First-principles data

As measured, unstrained SiO2 (P3221) has a volume of 13.03 Å³/atom (diffraction). BKS (force field) gives alpha-quartz SiO2 [P3221, #154] (uniaxially strained by -2.4% along [0001]) a volume of 12.5 Å³/atom. PET-OMat-S (machine-learned potential) predicts that IrPd3Si4 [Pm] (at 8 GPa) has a volume of 14.3 Å³/atom.